First-principles data

In experiments on CaIrO3 (Cmcm), the volume is 11.34 Å³/atom (298 K, diffraction).
Task: estimate the GGA-PBEsol result for post-perovskite calcium iridate.
Answer: atomic volume 11.1 Å³/atom

Task: estimate the rVV10 result for Cd1 Pb1 S4 Sn2 (Pm).
Answer: atomic volume 25.3 Å³/atom

Q: What does GGA-PBEsol give for Bi2Ti2O7 (C2/m)?
A: The atomic volume is 14.7 Å³/atom.

Q: What does Stillinger-Weber (force field) give for Cd1 Hg2 S5 Zn2 (R3m)?
A: The atomic volume is 22.8 Å³/atom.